DFT results

Q: What does PET-OMat-S (machine-learned potential) give for ZrHf3Si4 (space group Pmm2)?
A: The formation energy is -0.49 eV per atom.

Q: What does DFT (PBEsol) give for TiCo2Al (space group P4/mmm)?
A: The density of states within about 0.2 eV of the Fermi level is 0.601 states/eV per atom, the mean Fermi velocity is 2.960 10⁵ m/s, the spin polarisation near the Fermi level is 31.55 % and the largest spin moment on one atom is 0.463 μB.
When TiCo2Al (Fm-3m) is measured, the ordered moment is 0.35 μB (for Co).

Q: What does DFT (PBE) give for Ti2Zr3N5 (space group R-3m)?
A: The density is 6.560 g/cm³, the mean distance to the nearest neighbour is 2.223 Å, the lattice constant a is 3.160 Å, the lattice constant c is 38.59 Å and the mean distance from the Ti site to its 6 nearest neighbours is 2.176 Å.

Q: What does AM05 give for Li2CSe3 (space group P63/mcm) (remark: without LO-TO splitting)?
A: The highest zone-center phonon is 747 cm⁻¹.

Task: estimate the DFT (PBEsol) result for NbW (space group R-3m).
Answer: volume 16.9 Å³ per atom

Task: estimate the DFT (LDA) result for cubic BaZrO3 (space group Pm-3m) (-0.8% uniaxial strain along [111]) (remark: without LO-TO splitting).
Answer: highest zone-center phonon 530 cm⁻¹
In the lab, unstrained BaZrO3 (cubic perovskite, Pm-3m) shows a highest zone-centre phonon of 516 cm⁻¹ (single crystal, infrared reflectivity with Kramers-Kronig analysis).

Q: What does DFT (PBEsol) give for Ga3AlO6 (space group Cm) (+1.5% (001) biaxial strain)?
A: The energy relative to the unstrained cell is 4.174 meV/atom and the mean in-plane stress, positive in tension is 5.017 GPa.

Q: What does DFT (r2SCAN) give for α-Bi2O3 (space group P21/c) (+3% biaxial strain in the (010) plane)?
A: The electron effective mass is 0.75 electron masses.

Q: What does DFT (PBE) give for LaY2ScO6 (space group R3)?
A: The formation energy is -3.49 eV per atom.

Q: What does PET-MAD-S 1.6 (machine-learned potential) give for Tl4Cl7 (space group R-3m) (pressure: 4 GPa)?
A: The volume is 26.7 Å³ per atom.

Q: What does DFT (r2SCAN) give for Hf2SiGe (space group C2/m)?
A: The density is 10.52 g/cm³, the mean distance to the nearest neighbour is 2.695 Å, the lattice constant a is 4.929 Å, the lattice constant b is 3.888 Å, the lattice constant c is 7.541 Å and the β of the conventional cell is 90.21 °.

Task: estimate the PET-OMat-S (machine-learned potential) result for In2PAs (space group R3m).
Answer: shear modulus (Hill average) 28.48 GPa, Young's modulus (Hill average) 72.39 GPa, elastic constant C11 96.47 GPa, elastic constant C12 34.16 GPa, elastic constant C13 27.47 GPa and elastic constant C33 103.4 GPa